{"compound": "CsAgCdTe2", "space_group": "P21/c, No. 14", "system": "temperature: 300", "method": "r2SCAN+rVV10", "maximum directional lattice thermal conductivity at 300 K from the Boltzmann transport equation with r2SCAN [W/m·K]": 0.40, "r2SCAN-BTE orientationally averaged lattice thermal conductivity at 300 K in the isotopically pure limit [W/m·K]": 0.37, "four-phonon scattering fraction for heat-carrying modes at 300 K from the Boltzmann transport equation with r2SCAN [%]": 20, "Λ at κ_cum/κL = 0.5 (r2SCAN phonon BTE, 300 K) [nm]": 17.7}
{"compound": "FeRhIr4", "space_group": "Pmmm", "method": "r²SCAN", "E_f [eV per atom]": -0.04}
{"compound": "Cs4Te2Cl3", "space_group": "P4/mmm, No. 123", "method": "r2SCAN+rVV10", "E_f [eV per atom]": -1.78}
{"compound": "HfZrAsBr2", "space_group": "P3m1, No. 156", "method": "r2SCAN+rVV10, for the best-conducting or the mean polarisation", "first plasmon energy Ep (best-conducting or mean polarisation) [eV]": 19.50}
{"compound": "CsScO2", "space_group": "R3m, No. 160", "method": "PBEsol", "E_f [eV per atom]": -2.63}
{"compound": "KNaBeI4", "space_group": "Pnma", "method": "r2SCAN+rVV10", "total magnetic moment per atom [μB per atom]": 0.00}
{"compound": "hexagonal GaTe", "space_group": "P63/mmc, No. 194", "method": "HSE06", "calculated smallest valence-to-conduction band separation at the same k-point [eV]": 1.49, "measured": "GaTe (P63/mmc): smallest direct gap 1.45 eV (film, optical transmission)"}
{"compound": "Pt3AuZn4", "space_group": "I4/mmm, No. 139", "method": "r²SCAN", "total magnetic moment per atom [μB per atom]": 0.00}
{"compound": "Ba2Nb2O7", "space_group": "Cmc21, No. 36", "method": "r²SCAN", "E_f [eV per atom]": -3.18}
{"compound": "YbCu2Si2", "space_group": "I4/mmm", "method": "r²SCAN", "calculated electronic band gap [eV]": 0.00, "measured": "band gap 0 eV (ThCr2Si2 type, a metal, no gap)"}
{"compound": "BaCo2P2", "space_group": "I4/mmm, No. 139", "method": "r2SCAN, for the best-conducting or the mean polarisation", "remark": "above a zero of ε1 at 1.76 eV that is too damped to count", "first plasmon energy Ep (best-conducting or mean polarisation) [eV]": 12.94}
{"compound": "LiAuGa2", "space_group": "Fm-3m", "method": "r²SCAN", "calculated electronic band gap [eV]": 0.00}